gamma-GaSe [R3m]
functional: PET-MAD-S 1.6+D3(BJ) (machine-learned potential)
bulk modulus: 33 GPa
expt.: GaSe (P-6m2): bulk modulus = 28.6 GPa (the Reuss average, which is a lower bound, from measured elastic constants)

monoclinic Mo₃NbO₈ [#10]
functional: PET-OMat-S (machine-learned potential)
volume: 12.3 Å³ per atom

WGeSi [I4mm], +1.5% biaxial strain in the (100) plane
functional: PET-MAD-S 1.6 (machine-learned potential)
volume: 14.5 Å³ per atom

ScInAl2O6 [R32], R32 order with 100% unlike pairs
functional: LDA
remark: doubtful: it includes the strain energy of another functional's geometry
energy relative to the R3 order: 4.565 meV/atom